Na6UMo4O18 (P-1): theory against experiment

### Volume
| source | value | notes |
|---|---|---|
| DFT-r2SCAN | 15.01 Å³/atom | calculated |
| experiment | 14.95 Å³/atom | diffraction |